DFT results

Within vdW-DF-cx, AlSb (space group F-43m) is found to have a volume of 29.4 Å³ per atom. Measurements on AlSb (F-43m) find a volume of 28.86 Å³/atom (diffraction).

Within LAK, zinc-blende ZnS (space group F-43m) is found to have a volume of 20.3 Å³ per atom. In experiments on it, the volume is 19.78 Å³/atom (diffraction).

Within vdW-DF-cx, NaSi3BO8 (space group P-1) is found to have a volume of 11.5 Å³ per atom. Experimentally, NaSi3BO8 (P-1) has a volume of 11.30 Å³/atom (diffraction).

Within GGA-PBE, Pb4Ga4GeS12 (space group P-42_1c) is found to have a volume of 25.1 Å³ per atom. As measured, it has a volume of 23.43 Å³/atom (293 K, diffraction).

Within DFT-LDA, Ni2TiIn (space group Fm-3m) is found to have a volume of 13.3 Å³ per atom.

h-HoMnO3 was studied in r2SCAN+D4, where its volume equals 12.1 Å³ per atom. In the lab, it shows a volume of 12.43 Å³/atom (diffraction).

Sr2CdGe2OS6 (space group P-421m) was studied in HSEsol, where its volume equals 23.5 Å³ per atom.

Within SCAN, hexagonal perovskite Ba5Nb4O15 is found to have a volume of 14.3 Å³ per atom. As measured, it has a volume of 14.28 Å³/atom (298 K, diffraction).

Within rVV10, SbF3 (space group Ama2) is found to have a volume of 15.8 Å³ per atom. Experiment gives it a volume of 16.76 Å³/atom (diffraction).

Within r2SCAN+D4, perovskite KCoF3 (space group Pm-3m) is found to have a volume of 13.2 Å³ per atom. In experiments on it, the volume is 13.49 Å³/atom (diffraction).

Within HSE, Sm2Ti2O5S2 (space group I4/mmm) is found to have a volume of 15.2 Å³ per atom. Experiment gives it a volume of 15.22 Å³/atom (diffraction).

Within RPBE, LiIO3 (space group P6_3) is found to have a volume of 16.0 Å³ per atom. In experiments on it, the volume is 13.44 Å³/atom (diffraction).

Within RPBE, Cs2MgSn3Se8 (space group P212121) (remark: it relaxed far from the starting structure) is found to have a volume of 43.2 Å³ per atom. As measured, it has a volume of 33.29 Å³/atom (293 K, diffraction).

Within GGA-PBE, cubic spinel Ge3N4 is found to have a volume of 10.3 Å³ per atom.

Within r²SCAN, BaGd2CuO5 (space group Pnma) is found to have a volume of 14.1 Å³ per atom. Experiment gives it a volume of 14.16 Å³/atom (diffraction).

A15 Zr3Au was studied in BLYP, where its volume equals 22.0 Å³ per atom. In experiments on Zr3Au (Pm-3n), the volume is 20.64 Å³/atom (diffraction).

Within rVV10, Tm2S3 (space group Ia-3) is found to have a volume of 24.9 Å³ per atom. As measured, it has a volume of 24.35 Å³/atom (diffraction).

Within GGA-PBEsol, K2AgVS4 (space group Fddd) is found to have a volume of 25.2 Å³ per atom. Measurements on it find a volume of 26.18 Å³/atom (diffraction).

Within DFT-LDA, tetragonal WSi2 (space group I4/mmm) is found to have a volume of 13.1 Å³ per atom. Experimentally, it has a volume of 13.48 Å³/atom (diffraction).

Within SCAN, corundum-type Cr2O3 is found to have a volume of 9.6 Å³ per atom. As measured, Cr2O3 (R-3c) has a volume of 9.64 Å³/atom (diffraction).

shcherbinaite (V2O5) was studied in BLYP (remark: it relaxed far from the starting structure), where its volume equals 16.5 Å³ per atom. As measured, V2O5 (Pmmn) has a volume of 12.80 Å³/atom (292 K, diffraction).

Within DFT-LDA, LiV3O8 (space group P21/m) is found to have a volume of 10.6 Å³ per atom. In experiments on LiV3O8 (P21/m), the volume is 11.48 Å³/atom (diffraction).

B20 RuGe was studied in vdW-DF-cx, where its volume equals 14.2 Å³ per atom.

Within vdW-DF3-opt2, defect chalcopyrite CdIn2Te4 is found to have a volume of 35.3 Å³ per atom. In the lab, it shows a volume of 34.10 Å³/atom (diffraction).

Within PBE+U, Na3WO4Cl (space group P4/nmm) is found to have a volume of 17.4 Å³ per atom. Experiment gives it a volume of 16.83 Å³/atom (293 K, diffraction).

B19 TiPd (space group Pmma) was studied in HSEsol, where its volume equals 15.1 Å³ per atom. When TiPd (Pm-3m) is measured, the volume is 16.08 Å³/atom (diffraction).

BaLa2ZnO5 (space group I4/mcm) was studied in BLYP, where its volume equals 16.3 Å³ per atom. When BaLa2ZnO5 (I4/mcm) is measured, the volume is 15.38 Å³/atom (diffraction).

Within PBE+U, MnPSe3 (space group R-3) is found to have a volume of 28.0 Å³ per atom.

type-II clathrate Na3Si17 was studied in r2SCAN+D3, where its volume equals 19.6 Å³ per atom.

Within vdW-DF-cx, Na2Be4(B2O5)(BO3)2 (space group P1) is found to have a volume of 9.7 Å³ per atom.

Cr7C3 (space group Pnma) was studied in revTPSS, where its volume equals 9.2 Å³ per atom. Measurements on Cr7C3 (Pnma) find a volume of 9.63 Å³/atom (diffraction).

Within BEEF-vdW, LaPd2As2 (space group I4/mmm) is found to have a volume of 20.2 Å³ per atom.